Computed values

| compound | symmetry | case | theory | result | experiment |
|---|---|---|---|---|---|
| Pb2Cd3SSe4 | Imm2 | - | optB86b-vdW | conduction-band effective mass 0.23 m_0 | - |
| monoclinic Ba2BiSbO6 | - | uniaxial strain ε = +1% along [100] | GGA-PBEsol | volume 15.6 Å³/atom | unstrained Ba2BiSbO6 (C2/m): volume 15.54 Å³/atom (diffraction) |
| MgAg2PbS4 | P-42m | - | PET-OMAD-S (machine-learned potential) | heat of formation -0.41 eV per atom | - |
| zinc tin nitride | I-42d | in the ZnTiN2 lattice | GLLB-SC | calculated minimum direct band gap 1.116 eV | - |
| V3Zn6Al2Ga | C2/m | under 8 GPa | HISS | density of states within about 0.4 eV of the Fermi energy 0.199 states/eV per atom | - |
| KRhSe2 | P-3m1 | - | PBEsol+DMFT | calculated E_gap 1.12 eV | - |
| Sc3InAl2N6 | P-3m1 | - | GGA-PBEsol | volume 10.5 Å³/atom | - |
| Ba2LuO3F | P4/nmm | - | GGA-PBEsol | elastic-constant Debye temperature TD 303.5 K | - |